* tetragonal BeYB3 (P4/mbm): r²SCAN average volume per atom 11.4 A^3/atom
* orthorhombic Al(CN2)(NH2) (Ima2): PBE average volume per atom 18.4 A^3/atom
* cubic GaTlRb2F6 (Fm-3m): r²SCAN average volume per atom 18.3 A^3/atom
* tetragonal HfGd2O4Te (P4/mmm): PBE average volume per atom 16.3 A^3/atom
* orthorhombic TaZrScB6 (Amm2): r²SCAN average volume per atom 9.7 A^3/atom
* beta-V2N (P-31m): r²SCAN average volume per atom 10.3 A^3/atom
* hexagonal AuKTe (P63/mmc): r²SCAN average volume per atom 31.4 A^3/atom [measured: volume 30.36 Å³/atom (diffraction)]
* monoclinic CaB2O4 (P21): r²SCAN average volume per atom 9.0 A^3/atom [measured: CaB2O4 (Pccn): volume 10.35 Å³/atom (diffraction)]
* Fr5I3BrCl (P4mm): r2SCAN+rVV10 average volume per atom 44.7 A^3/atom
* CsBaTa2S6 (Cm): PBEsol average volume per atom 24.1 A^3/atom
* monoclinic MgK2SiS4 (C2): HSEsol average volume per atom 28.2 A^3/atom
* rhombohedral SnSc3B4 (R-3m), without spin polarization: PBE average volume per atom 13.2 A^3/atom
* tetragonal CoCuTl2Cl6 (I4/m): r2SCAN+U average volume per atom 23.8 A^3/atom
* rhombohedral MnBr2 (R-3m): r2SCAN+rVV10 average volume per atom 26.5 A^3/atom
* rhombohedral AlIr3Tm2 (R-3m): r²SCAN average volume per atom 17.3 A^3/atom
* Ta3Ni4Ir3Pt2 (P-1): r²SCAN average volume per atom 13.9 A^3/atom